DFT results

Calculations on V₂MnCoAs₂ (space group R3m) (biaxial ε∥ = -3%, (112̄0) plane) with GGA-PBE yield a mean atomic volume of 13.6 Å³/atom.
With GFN1-xTB (tight binding), we obtain for As₂AlB₃N₆ (space group P3m1) (at 2 gigapascals) a density of electronic states g(E) within roughly 0.4 eV on either side of the Fermi level of 0.234 states/eV per atom.
Calculations on Pd₃Cd₄ (space group C2/m) with PET-OMat-S (machine-learned potential) yield a formation energy of -0.23 eV per atom.
With GGA-PBEsol, we obtain for TiO₂ (titania) (space group P3₁21) (under uniaxial strain of -0.8% in the [11̄00] direction) a unit-cell parameter a of 5.681 Å, a unit-cell parameter c of 6.297 Å, a crystal density of 2.249 g/cm³, a mean nearest-neighbour (NN) spacing of 1.807 Å, a minimum first-shell distance around O of 1.807 Å and a distance from O to its farthest first-shell neighbor of 1.809 Å. In the lab, unstrained TiO2 (α) shows a density of 4.14 g/cm³.
Calculations on Fe₃Co₃Ga₂C (space group P4mm) (biaxial ε∥ = -1%, (001) plane) with GGA-PBEsol yield a density of electronic states g(E) within roughly 0.2 eV on either side of the Fermi level of 0.720 states/eV per atom, an electron spin polarization in an energy window around EF of -64.10 % and a largest local spin magnetic moment μ_spin of 2.437 μ_B.
With GGA-PBEsol, we obtain for Ta₂O₅ (tantala) (space group Cmmm) (biaxial ε∥ = +2%, (100) plane) a lowest zone-centre optic mode frequency (negative when imaginary) of -176.4 cm-1, a one-third of the trace of the high-frequency dielectric tensor of 5.599 and a polarization-averaged long-wavelength refractive index of 2.366. Experimentally, unstrained Ta2O5 (phase not stated) has an electronic permittivity of 4.84 (from refractive index squared) and a refractive index of 2.28 (at 400 nm).
Calculations on RhCo (space group Pm3̄m) with MS2 (remark: doubtful: it includes the strain energy of another functional's geometry) yield a ΔE relative to P6̄m2 of -107.1 meV/atom.
Calculations on Y₂Ga₃N₅ (space group R3̄m) with AM05 yield a conduction-band effective mass of 0.34 m₀.
With GGA-PBE, we obtain for CuIr₂P₂I₂ (space group F4̄3m) a formation energy of -0.05 eV per atom.
With PET-OMat-S (machine-learned potential), we obtain for GaAlAs₂ (space group P3m1) (biaxial ε∥ = -2.4%, (0001) plane) (remark: without LO-TO splitting) a highest optical phonon frequency at Γ of 363 cm-1.
Calculations on MoIr (space group R-3m) (+4.5% biaxial strain in the (0001) plane) with PBE+SOC yield a density of electronic states g(E) within roughly 0.2 eV on either side of the Fermi level of 0.891 states/eV per atom and an avg. Fermi velocity vF of 5.494 10⁵ m/s.
Calculations on Pb₂SnTiO₆ (space group Fm3̄m) (biaxial ε∥ = -1.5%, (001) plane) with PBEsol+U yield a conduction-band effective mass of 0.27 m₀.
Calculations on Sr₂CeWS₆ (space group P4/mmm) (at 2 gigapascals) with rSCAN (remark: doubtful) yield a density of electronic states g(E) within roughly 0.2 eV on either side of the Fermi level of 0.433 states/eV per atom and a largest local spin magnetic moment μ_spin of 0.002 μ_B.
Calculations on K₂SbNbO₆ (space group Pmm2) with MACE-MPA-0 (machine-learned potential) yield a lowest zone-centre optic mode frequency (negative when imaginary) of -108.1 cm-1.
Calculations on Ti₂Si₃C₅ (space group P3m1) (under uniaxial strain of +0.8% in the [11̄00] direction) with GGA-PBE yield a strain energy of 0.702 meV/atom and a σ (uniaxial, tension positive) of 2.501 GPa.
With GGA-PBEsol, we obtain for CrCo2Al (space group Fm-3m) (+0.8% biaxial strain in the (001) plane) a net magnetic moment μ of 0.75 Bohr magnetons per atom. Experiment gives unstrained CrCo2Al (Fm-3m) a saturation moment per atom of 0.325 μB (low temperature compared to Tc, SQUID magnetometry).
With MACE-MPA-0 (machine-learned potential), we obtain for MnPdPt₂ (space group P4mm) an elastic constant C44 of 90.91 GPa.
With r²SCAN, we obtain for LiAlHf2O6 (space group Pmm2) (on the lattice of LiAlTi2O6) a conduction-band effective mass of 0.53 m₀.
With RPBE, we obtain for anti-CdCl2-type caesium oxide (remark: doubtful: it relaxed to a cell whose proportions differ from the given one's by over 8%) a mean atomic volume of 46.9 Å³/atom. In experiments on it, the volume is 33.10 Å³/atom (diffraction).
Calculations on Zn5HgSe6 (space group P3m1) with Stillinger-Weber (force field) yield a bulk modulus B of 62 GPa.
With PET-OMat-S (machine-learned potential), we obtain for Sb₃N₅ (space group Cmcm) (under uniaxial strain of +2.4% in the [001] direction) a strain energy of 5.652 meV/atom and a σ (uniaxial, tension positive) of 5.053 GPa.
With vdW-DF-cx, we obtain for beta-diniobium nitride (space group P3̄1m) (biaxial ε∥ = -2.4%, (0001) plane) a density of electronic states g(E) within roughly 0.2 eV on either side of the Fermi level of 0.369 states/eV per atom.
With MACE-MPA-0 (machine-learned potential), we obtain for Sn₃CO₈ (space group C2) a bulk modulus B of 98 GPa.
Calculations on TiNbO₄ (space group I4̄m2) with r²SCAN yield a mean atomic volume of 12.4 Å³/atom.
With GGA-PBEsol, we obtain for Ti₂Ta₂Co₅Ni (space group P4mm) (under uniaxial strain of +1% in the [001] direction) a net magnetic moment μ of 0.33 Bohr magnetons per atom.
With GGA-PBEsol, we obtain for TiNiSi₂ (space group P4/mmm) a lowest zone-centre optic mode frequency (negative when imaginary) of 59.85 cm-1.
With PBE+D3, we obtain for Ga₈P₇As (space group Cm) (remark: doubtful) a conduction-band effective mass of 0.25 m₀.
Calculations on ThAl₂ (space group P6/mmm) (under uniaxial strain of +1.2% in the [0001] direction) with r²SCAN yield a mean atomic volume of 23.6 Å³/atom. As measured, unstrained ThAl2 (P6/mmm) has a volume of 23.13 Å³/atom (diffraction).
Calculations on Ca₄Mg₇Zn (space group Amm2) (biaxial ε∥ = -1%, (001) plane) with GGA-PBEsol yield a mean atomic volume of 26.0 Å³/atom.
With rVV10, we obtain for WTe2 (space group Pa-3) a calculated E_gap of 0.00 eV. Experimentally, WTe2 (1T' monolayer, Pmn21) has a band gap of 0.06 eV (monolayer, film, ARPES).
Calculations on Mn₃Co₃GaSi (space group P4mm) with optB86b-vdW yield a formation energy of -0.17 eV per atom.
With GGA-PBE, we obtain for ZrMoO5 (space group Pm) (+1% biaxial strain in the (010) plane, other dimensions held) a harmonic mean of the directional hole effective masses of 2.005 m₀, a strain energy of 2.083 meV/atom and an avg. in-plane stress (+ = tension) of 2.689 GPa.